DFT results

At the B3LYP level, KNaO₂ [#194] shows a net spin moment of 0.00 μB/atom. According to DFT-HSE06, Tl₂ZnSiSe₄ [#121] has a calculated VBM–CBM gap of 1.08 eV. According to DFT-r2SCAN, the (20-21) surface of Ta₂IrAl₃ [#194] has a specific surface energy of 2.25 J m⁻². According to DFT-HSE06, MgTa2Se4 [Pnnm] has a calculated smallest direct gap of 1.14 eV. According to DFT-r2SCAN, AuScO₂ [#166] (temperature: 300) has a κ_L along c at 300 K (r2SCAN-BTE) of 21.66 W/(m·K). At the DFT-r2SCAN level, NaFeH3 [Pm-3m] shows a calculated VBM–CBM gap of 0.78 eV. According to r2SCAN+U, BiCuO₂ [#14] (no spin) has an E_f of -1.01 eV atom⁻¹. According to DFT-r2SCAN, Pt₄Cu₃Ge [#229] has a theoretical density of 15.78 g/cm³, an energy relative to the most stable decomposition products of 52 meV per atom, a cohesive energy of 5.01 eV atom⁻¹ and a density of states at the Fermi level of 0.51 per eV per atom. According to Boltzmann equation in PET-MAD, on a structure that the potential relaxed and DFT didn't, YSc₃O₆ [#206] (temperature: 300) has a relative coherence contribution to the lattice thermal conductivity at 300 K (BTE, machine-learned potential) of 11.24 %, a four-phonon scattering fraction for heat-carrying phonons at 300 K (BTE, MLIP) of 2.9 %, a mean free path above which phonons carry half of the heat at 300 K (Boltzmann transport, machine-learned potential) of 61.3 nm, a κ_L along a at 300 K (MLIP, BTE) of 7.97 W/(m·K), a phononic thermal conductivity κ_ph parallel to the crystallographic b axis at 300 K from the BTE with a machine learning potential (MLP) of 7.97 W/(m·K) and a κ_ph ∥ c (300 K, BTE, ML potential) of 7.97 W/(m·K). At the linear response in r2SCAN level, Ti4NbC3N2 [C2/m] shows a dimensionless e-ph coupling constant of 0.53. At the DFT-r2SCAN level, Tl₂SbTe [#225] shows an atomic volume of 30.3 A^3/atom. At the DFT-r2SCAN level, Pb₄O₇ [#227] shows a net spin moment of 0.00 μB/atom. According to r2SCAN's bands fitted to HSE06's (with spin-orbit coupling), KPbLaSn₂Te₅ [#160] (temperature: 600, bands: hse06, carriers: electrons, doping: 19) has a HSE06+SOC band gap of the bands used of 0.60 eV. At the DFT-r2SCAN level, Mg₃GaO₂ [#194] shows a bulk modulus of 110 GPa. At the DFT-r2SCAN level, Mg₂Si₂C₂O₃ [#164] shows an atomic volume of 9.7 A^3/atom. At the DFT-r2SCAN level, Th6IrS4 [Cmcm] shows a modulus of rigidity of 39 GPa and an E of 105 GPa. According to rev-vdW-DF2, Ge₃As₂Te₆ [#160] has an atomic volume of 27.8 A^3/atom. According to DFT-r2SCAN, half-Heusler TiNiSn [#216] has an atomic volume of 17.2 A^3/atom. Experimentally, TiNiSn (F-43m) has a volume of 17.47 Å³/atom (diffraction). According to DFT-r2SCAN, the (311) surface of AuCd₂Zn [#225] (remark: perhaps lowered by a distortion) has a specific surface energy of 0.38 J m⁻². According to DFT-r2SCAN, Al₂CO [#26] has an atomic volume of 11.1 A^3/atom. At the r2SCAN with the gap of HSE06, with independent particles level, YAgOTe [#129] shows a largest principal refractive index at 633 nm of 3.06. According to DFT-r2SCAN, Pd₃PtHg₄ [#139] has a r2SCAN square-wire resistivity ρ (w = 8 nm, T = 300 K) of 16.9 micro-ohm cm. According to Boltzmann equation in PET-MAD, on a structure that the potential relaxed and DFT didn't, RbBa₂GaTe₄ [#62] (temperature: 300) has a MLIP-BTE ⟨κ_lat⟩ at 300 K of 0.27 W/(m·K), a maximum directional lattice thermal conductivity κ_lat at T = 300 K (BTE with MLIP force constants) of 0.30 W/(m·K), a smallest principal value of the MLIP-based BTE lattice thermal conductivity tensor at 300 K of 0.24 W/(m·K), a ratio of largest to smallest principal lattice thermal conductivity at 300 K from the phonon Boltzmann equation with a machine-learnt potential of 1.27, an average isotopically pure lattice thermal conductivity at 300 K (BTE, machine-learning potential) of 0.27 W/(m·K) and a mode-averaged relative phonon linewidth ⟨Γ/ω⟩ (MLFF + BTE, 300 K) of 7.35 %. According to DFT-r2SCAN, C15b Laves phase MgCu₄Sn has an atomic volume of 14.2 A^3/atom.